Simulation summary

In the lab, ZnCl2 (P21/c) shows a volume of 25.10 Å³/atom (diffraction). PBE+D3(BJ) predicts that ZnCl2 (R-3m) has a V/N of 21.3 Å³/atom.
MS2 predicts that NbP (I41md, no. 109) (-2% biaxial strain in the (001) plane) has a V/N of 15.5 Å³/atom.
In the lab, CoAs2 (P21/c) shows a volume of 15.42 Å³/atom (diffraction). PET-OMat-S (machine-learned potential) predicts that CoAs2 (P21/c) has a V/N of 15.7 Å³/atom.
SevenNet-0 (machine-learned potential) gives Ca3FeN3 (P63/m) (+0.5% biaxial strain in the (0001) plane) a V/N of 16.1 Å³/atom.
LDA predicts that CdZnO2 (P3m1, no. 156) (-2.25% biaxial strain in the (0001) plane) has a V/N of 13.2 Å³/atom.
CHGNet 0.3.0 (machine-learned potential) predicts that Fe3Ni2 (C2/m, no. 12) (+2.4% biaxial strain in the (100) plane) has a V/N of 11.7 Å³/atom.
Experimentally, Ga (Cmcm) has a volume of 18.68 Å³/atom (257 K, diffraction). r²SCAN predicts that Ga (Cmcm) has a V/N of 18.1 Å³/atom.
PET-OMAD-S (machine-learned potential) predicts that Sn2GeTe3 (P-3m1, no. 164) (-1.2% uniaxial strain along [1-100]) has a V/N of 29.0 Å³/atom.
PBEsol+D3(BJ) gives BeHg2Zn2Te5 (R3m, no. 160) a V/N of 28.3 Å³/atom.
When Gd2O2Te (I4/mmm) is measured, the volume is 19.67 Å³/atom (diffraction). GGA-PBE gives Gd2O2Te (I4/mmm, no. 139) a V/N of 20.1 Å³/atom.
GGA-PBE predicts that TaWAl10 (P312, no. 149) (+1.2% uniaxial strain along [11-20]) has a V/N of 16.0 Å³/atom.
In experiments on LaScO3 (Pnma) at ambient pressure, the volume is 13.31 Å³/atom (diffraction). PET-MAD-S 1.6 (machine-learned potential) gives LaScO3 (R-3c) (at 4 GPa) a V/N of 12.9 Å³/atom.